trigonal Ga₅Al₃As₈ in P3m1, no. 156, ordering with P3m1 symmetry, 12% of pairs unlike; DFT (LDA) (remark: doubtful: it includes the strain energy of another functional's geometry); heat of formation: -0.35 eV atom⁻¹
trigonal AlNi in P3m1, no. 156; DFT (PBE); calculated energy gap: 0.00 eV [measured: AlNi (CsCl structure, Pm-3m): band gap 0 eV (metallic, no gap)]
tsumoite (BiTe), biaxially strained by -1.5% in the (0001) plane; PBE+D3(BJ); strain along the (0001) plane normal: 1.685 %
La3AlC in Pm-3m; DFT (PBE); polycrystalline Poisson's ratio ν (Hill average): 0.239; longitudinal sound velocity vl (polycrystalline): 4.443 km s⁻¹; transverse wave speed cT in a polycrystalline solid: 2.603 km s⁻¹; Debye temperature (elastic): 280.8 K
orthorhombic Cd₃SSe₂ in Immm, no. 71; DFT (PBEsol); heat of formation: -0.48 eV atom⁻¹
TiTaW2Co12 in Amm2, -1.5% biaxial strain in the (001) plane; PET-OMat-S (machine-learned potential); volume per atom: 11.4 Å^3/atom
CsCl-type TlBr in Pm3̄m, no. 221; TPSS; volume per atom: 31.9 Å^3/atom [measured: volume 31.52 Å³/atom (diffraction)]
ScMnCo in Amm2, +1% biaxial strain in the (100) plane; DFT (PBE) (remark: doubtful); net spin moment: 0.25 Bohr magnetons per atom
D022 VPd3 in I4/mmm, -2.4% biaxial strain in the (001) plane; MEAM (force field); strain energy Es: 6.682 meV per atom; average in-plane stress (tensile positive): -3.190 GPa
triclinic Mg₄Hf₂SnSiN₈ in P1, no. 1; SevenNet-0+D3(BJ) (machine-learned potential); modulus of rigidity (Hill average): 56.88 GPa; modulus of elasticity (Hill average): 150.7 GPa; polycrystalline Poisson's ratio ν (Hill average): 0.324; longitudinal sound velocity vl (polycrystalline): 6.205 km s⁻¹; transverse wave speed cT in a polycrystalline solid: 3.164 km s⁻¹; Debye temperature (elastic): 448.6 K
tetragonal Sc₃In₂N₅ in I4/mmm, no. 139, biaxially strained by +1% in the (001) plane; DFT (PBEsol); a-axis length: 3.235 angstrom; c: 22.70 angstrom; density: 6.076 g/cm3; average nearest-neighbour interatomic distance: 2.241 angstrom; minimum first-shell distance around N: 2.176 angstrom; d_max from N to its first coordination shell: 2.318 angstrom
Cd2In2O5 in P-3m1, at 4 GPa; vdW-DF2; volume per atom: 14.1 Å^3/atom
monoclinic TaVS₅ in Pm, no. 6; RPBE; density of states within about 0.2 eV of the Fermi energy: 0.454 states/eV per atom
Ca2PbSnO6 in P4/mmm; DFT (PBEsol); volume per atom: 13.9 Å^3/atom
orthorhombic Sr₃Fe₂O₅ in Immm, no. 71; DFT (PBEsol); density of states within about 0.2 eV of the Fermi energy: 0.493 states/eV per atom; spin polarization P close to the Fermi level: -69.66 %; largest single-site spin moment (m_max): 2.124 μ_B [measured: ordered moment 2.76 μB (for Fe, 1.4 K, neutron powder diffraction)]
rhombohedral BiSbSTe₂ in R3m, no. 160; PBE0@PBE; calculated Eg^dir: 1.135 eV
orthorhombic MnHg₂Sn₂ in Fmmm, no. 69; TPSS; net spin moment: 0.19 Bohr magnetons per atom
TaTe2 in P63/mmc; DFT (LDA) (remark: doubtful: it includes the strain energy of another functional's geometry); heat of formation: -0.34 eV atom⁻¹
tetragonal SrHfO₃; HSE06@PBE; calculated Eg^dir: 6.021 eV [measured: SrHfO3 (Pnma): band gap 6.1 eV (film, spectroscopic ellipsometry)]
B1 BaSe; rev-vdW-DF2 (remark: without LO-TO splitting); ω_max(Γ): 109 cm-1 [measured: highest zone-centre phonon 100 cm⁻¹ (infrared reflection TO mode)]
ideal β-cristobalite GeO2 in Fd-3m; TPSS; calculated Eg^dir: 3.068 eV [measured: GeO2 (rutile, P42/mnm): band gap 4.6 eV]
tetragonal Rb₂Sn₂O₅ in P4/mmm, no. 123; DFT (PBE) (remark: doubtful: it includes the strain energy of another functional's geometry); heat of formation: -1.43 eV atom⁻¹
tetragonal Pb₂HfTiO₆ in P4mm, no. 99, biaxially strained by +1.6% in the (001) plane; DFT (PBE) (remark: doubtful); electron band mass: 0.89 m0
orthorhombic Hf₂TiVN₄ in Cmmm, no. 65, (001) plane strained biaxially by +2%, remaining dimensions unchanged; DFT (PBEsol); density of states within about 0.2 eV of the Fermi energy: 0.424 states/eV per atom; spin polarization P close to the Fermi level: -9.23 %; largest single-site spin moment (m_max): 1.274 μ_B; strain energy Es: 16.28 meV per atom; average in-plane stress (tensile positive): 12.33 GPa